Computed values

With PET-OMat-S (machine-learned potential), we obtain for orthorhombic ScTaPd6 (space group Cmmm) an atomic volume of 15.7 Å^3/atom. Calculations on tetragonal MoRh6Ga (space group P4/mmm) (+1.2% [100] uniaxial strain) with DFT (PBEsol) yield an atomic volume of 13.8 Å^3/atom. With rVV10, we obtain for monoclinic C4H2N10O7 (space group Pc) (pressure: 6 GPa) an atomic volume of 9.1 Å^3/atom. Experiment gives C4H2N10O7 (Pc) at ambient pressure a volume of 10.80 Å³/atom (173 K, diffraction). With hybrid DFT (HSE06), we obtain for HgMg2SeTe2 (space group C222) an atomic volume of 28.2 Å^3/atom. With DFT (PBEsol), we obtain for tetragonal In4BP5 (space group I-4m2) an atomic volume of 22.2 Å^3/atom. Calculations on orthorhombic Y2Pt3Pd3 (space group Pmmm) (under biaxial strain of +2% in the (001) plane) with rMS-RPBEl yield an atomic volume of 17.4 Å^3/atom. With DFT (PBEsol), we obtain for orthorhombic Pt2FeCo (space group Imm2) an atomic volume of 13.3 Å^3/atom. Calculations on CsGaCdCl6 (space group P312) with DFT (PBEsol) yield an atomic volume of 31.2 Å^3/atom. With rev-vdW-DF2, we obtain for Ti2I5Br (space group Amm2) an atomic volume of 33.8 Å^3/atom. With DFT (r2SCAN), we obtain for monoclinic Ag2AuIn4 (space group C2/m) an atomic volume of 23.1 Å^3/atom. Calculations on FeSi-type RuSi (space group P213) (+1.6% uniaxial strain along [110]) with DFT (r2SCAN) yield an atomic volume of 13.1 Å^3/atom. With DFT (r2SCAN), we obtain for NbNiGe (space group Pnma) (+2% biaxial strain in the (001) plane) an atomic volume of 14.4 Å^3/atom. With DFT (PBEsol), we obtain for tetragonal WAu8 (space group I4/mmm) an atomic volume of 16.9 Å^3/atom. With r2SCAN+D3(BJ), we obtain for orthorhombic La4HF3Cl8 (space group Imm2) (pressure: 1.5 GPa) an atomic volume of 22.5 Å^3/atom. With DFT (r2SCAN), we obtain for rhombohedral ZnMn2GeO6 (space group R3) an atomic volume of 10.0 Å^3/atom. Calculations on monoclinic LaScPd2InGa (space group Cm) with SevenNet-0 (machine-learned potential) yield an atomic volume of 21.7 Å^3/atom. Calculations on Chevrel-phase NpMo6Se8 (under biaxial strain of +1% in the (0001) plane) with DFT (PBEsol) yield an atomic volume of 19.8 Å^3/atom. With DFT (LDA), we obtain for C4H6I2N2Zn (space group Cmcm) (at 2 GPa) an atomic volume of 13.8 Å^3/atom. In experiments on C4H6I2N2Zn (Cmcm) at ambient pressure, the volume is 17.37 Å³/atom (220 K, diffraction). With DFT (PBEsol), we obtain for Mg3LiHg2 (space group P4/mmm) an atomic volume of 19.9 Å^3/atom. With DFT (PBEsol), we obtain for HfRh5 (space group Cmmm) (+1.5% biaxial strain in the (100) plane) an atomic volume of 14.7 Å^3/atom. Calculations on monoclinic Fe2TeSeS2 (space group Pm) (pressure: 8 GPa) with PET-OMat-S (machine-learned potential) yield an atomic volume of 15.6 Å^3/atom. With DFT (PBEsol), we obtain for hexagonal Fe5Si (space group P-62m) (under biaxial strain of -0.5% in the (0001) plane) an atomic volume of 10.1 Å^3/atom. With r2SCAN+D3(BJ), we obtain for Mo2SSe3 (space group P3m1) an atomic volume of 19.8 Å^3/atom. With DFT (r2SCAN), we obtain for tetragonal Ti5Pd (space group P4/mmm) (+0.8% [001] uniaxial strain) an atomic volume of 16.7 Å^3/atom.